[PET-OMat-S (machine-learned potential)] Lu2 Zn17 [R3̄m, rhombohedral]: ΔHf = -0.21 eV atom⁻¹
[DFT-r2SCAN] ScInAlN3 [P-3m1], P-3m1 order with 33% unlike pairs: volume per atom = 10.8 Å3/atom
[PET-OMAD-S (machine-learned potential)] Au2 In3 Pd1 Sn6 [Cm, monoclinic]: volume per atom = 24.8 Å3/atom
[DFT-r2SCAN] HfSi3O8 [P3m1], on the lattice of GeSi3O8 (remark: doubtful): hole effective mass mh* harmonically averaged over directions = 1.625 m₀
[DFT-PBEsol] ordered Hf₀.₅Ti₀.₅Si [Pmc2₁, orthorhombic]: length of lattice vector a = 3.697 angstrom, cell length b = 5.106 angstrom, c = 6.684 angstrom, ρ = 7.438 g/cm^3, average nearest-neighbor distance ⟨dNN⟩ = 2.521 angstrom, minimum first-shell distance around Ti = 2.632 angstrom
[MACE-MPA-0 (machine-learned potential)] Al2 As3 Ga1 [Cm, monoclinic], Cm atomic arrangement with 44% mixed pairs: ΔHf = -0.44 eV atom⁻¹
[r2SCAN+rVV10] body-centered cubic V: density of electronic states g(E) within roughly 0.2 eV on either side of the Fermi level = 1.644 states/eV per atom, ⟨vF⟩ = 4.166 10⁵ m/s, Drude plasma energy ħω_p averaged over directions = 8.238 eV, directionally averaged resistivity–mean free path product = 3.529 10⁻¹⁶ Ω m²; vs lab value: plasma energy 4.92 eV (from infrared Drude fit, optical)
[DFT-PBE] Ge1 Hf1 O4 [Cmmm, orthorhombic], uniaxial strain ∥ [001]: -2.4%, transverse dimensions constant (remark: without LO-TO splitting): highest phonon wavenumber at q = 0 (without LO–TO splitting) = 811 cm⁻¹
[DFT-r2SCAN] Au2PbPSb [Amm2] (remark: doubtful: it includes the strain energy of another functional's geometry): ΔHf = 0.01 eV atom⁻¹
[DFT-PBEsol] ordered Ge₀.₅Si₀.₅O₂ [C222₁, orthorhombic], (010) biaxial strain, ε = +1%: volume per atom = 14.8 Å3/atom
[vdW-DF-cx] K1 La1 O6 Ru1 Zr1 [F4̄3m, cubic] (remark: doubtful: it includes the strain energy of another functional's geometry): ΔHf = -2.67 eV atom⁻¹
[EAM (force field)] ordered W₀.₈₇₅Mo₀.₁₂₅ [C2/m, monoclinic]: volume per atom = 15.9 Å3/atom
[HSE06@PBE] Al2 O3 [C2/m, monoclinic], with the lattice vectors of Ga₂O₃: calculated direct gap Eg,dir = 5.308 eV; vs lab value: unstrained Al2 O3 (R-3c): band gap 8.8 eV
[DFT-PBEsol] Si1 Th1 [P6₃/mmc, hexagonal], uniaxial strain ∥ [0001]: +3%, transverse dimensions constant: average nearest-neighbor distance ⟨dNN⟩ = 2.903 angstrom, minimum first-shell distance around Th = 2.903 angstrom, largest Th–ligand distance in the first coordination shell = 3.062 angstrom
[DFT-PBE] Fe4 Y3 Zn4 [I4̄3m, cubic]: largest atomic spin magnetic moment = 1.930 μB
[DFT-PBEsol] ordered MgSnS₀.₅Te₁.₅ [Pmmm, orthorhombic], (001) biaxial strain, ε = +1.5%: length of lattice vector a = 4.249 angstrom, cell length b = 6.171 angstrom, c = 8.317 angstrom, ρ = 5.337 g/cm^3, average nearest-neighbor distance ⟨dNN⟩ = 2.931 angstrom, minimum first-shell distance around S = 2.843 angstrom